Calculated properties

Q: What does r2SCAN+U give for VCr₂O₇ in P-1, #2?
A: The volume is 13.4 Å³/atom.

Task: estimate the r2SCANh result for SbB2O4F in P31.
Answer: volume 10.5 Å³/atom

Q: What does DFT (r2SCAN) give for Al₄CuCoTa in P4/mmm, #123?
A: The volume is 14.6 Å³/atom.

Q: What does DFT (r2SCAN) give for PdK₂ICl₄ in P2₁/c, #14?
A: The volume is 30.1 Å³/atom.

Q: What does DFT-PBE give for Mn₂CdO₄ in I4₁/a, #88?
A: The volume is 12.2 Å³/atom.

Task: estimate the DFT (r2SCAN) result for Co₂ReWSi₂ in Imm2, #44.
Answer: volume 11.8 Å³/atom

When TiCs2Cl6 (Fm-3m) is measured, the volume is 29.64 Å³/atom (diffraction).
Q: What does DFT-PBE give for TiCs₂Cl₆ in Fm-3m, #225?
A: The volume is 33.1 Å³/atom.

As measured, InCuTe2 (I-42d) has a volume of 29.33 Å³/atom (diffraction).
Task: estimate the DFT-PBE result for chalcopyrite InCuTe₂.
Answer: volume 31.3 Å³/atom

Q: What does r2SCAN+rVV10 give for As₄Te₃ in R-3m, #166?
A: The volume is 24.4 Å³/atom.

Task: estimate the DFT (r2SCAN) result for Co3Al in Fm-3m.
Answer: volume 11.3 Å³/atom

Q: What does r2SCAN+U give for Cr₃K₂F₉ in Cmmm, #65?
A: The volume is 14.2 Å³/atom.

Task: estimate the DFT (r2SCAN) result for MnCaS₂ in R-3m, #166.
Answer: volume 20.2 Å³/atom

Experimentally, BaCuSi2O6 (I41/acd) has a volume of 14.07 Å³/atom (293 K, diffraction).
Task: estimate the r2SCAN+rVV10 result for BaCuSi2O6 in P4/mmm.
Answer: volume 14.0 Å³/atom

Task: estimate the r2SCAN+U result for Al2VO4 in Cmmm.
Answer: volume 9.2 Å³/atom

Task: estimate the r2SCAN+rVV10 result for Mg₂Eu₃P₂Br₄ in P-3m1, #164.
Answer: volume 28.9 Å³/atom

Q: What does DFT-PBE give for RuScB₄ in Cmmm, #65?
A: The volume is 9.5 Å³/atom.

Q: What does r2SCAN+U give for Mn₂OCl₂ in Fddd, #70?
A: The volume is 18.3 Å³/atom.

In the lab, CrCsCl3 (P63mc) shows a volume of 28.38 Å³/atom (diffraction).
Task: estimate the DFT-PBE result for CrCsCl₃ in C2/c, #15.
Answer: volume 30.2 Å³/atom

Q: What does r2SCANh give for MgLiP in P6₃mc, #186?
A: The volume is 18.0 Å³/atom.

Experiment gives NiSrF6 (R-3m) a volume of 12.02 Å³/atom (diffraction).
Q: What does r2SCAN+U give for NiSrF₆ in R-3, #148?
A: The volume is 13.4 Å³/atom.

In experiments on BaSiN2 (Cmce), the volume is 15.09 Å³/atom (150 K, diffraction).
Task: estimate the r2SCAN+rVV10 result for BaSiN₂ in C2/c, #15.
Answer: volume 16.0 Å³/atom

Task: estimate the DFT-PBE result for GdY2AuO4 in P4/mmm.
Answer: volume 17.5 Å³/atom

Measurements on SnBa (Cmcm) find a volume of 38.53 Å³/atom (diffraction).
Q: What does r2SCAN+rVV10 give for SnBa in Cmcm, #63?
A: The volume is 39.2 Å³/atom.

Q: What does DFT (r2SCAN) give for PtPd₂Li₂O₇ in C2/m, #12?
A: The volume is 10.9 Å³/atom.

Q: What does DFT (r2SCAN) give for Ta₃CuS₆ in C2/m, #12?
A: The volume is 19.5 Å³/atom.

Task: estimate the r2SCAN+rVV10 result for Ca2ThS3 in P63/mmc.
Answer: volume 23.0 Å³/atom

Task: estimate the r2SCAN+U+rVV10 result for FeCs₃Cl₅ in Cmcm, #63.
Answer: volume 30.7 Å³/atom

Task: estimate the r2SCAN+rVV10 result for LiBi3O4Cl2 in Amm2.
Answer: volume 17.7 Å³/atom

Q: What does r2SCAN+rVV10 give for Bi2ZnTiO6 in P1?
A: The volume is 13.4 Å³/atom.

In the lab, ZrO2 (P21/c) shows a volume of 11.74 Å³/atom (diffraction).
Task: estimate the DFT (r2SCAN) result for ZrO2 in I41/acd.
Answer: volume 11.0 Å³/atom

Task: estimate the r2SCAN+rVV10 result for TcLaSrN₄ in P2₁/c, #14.
Answer: volume 15.7 Å³/atom

Q: What does r2SCAN+rVV10 give for CoLi₃S₄ in P-43m, #215?
A: The volume is 25.2 Å³/atom.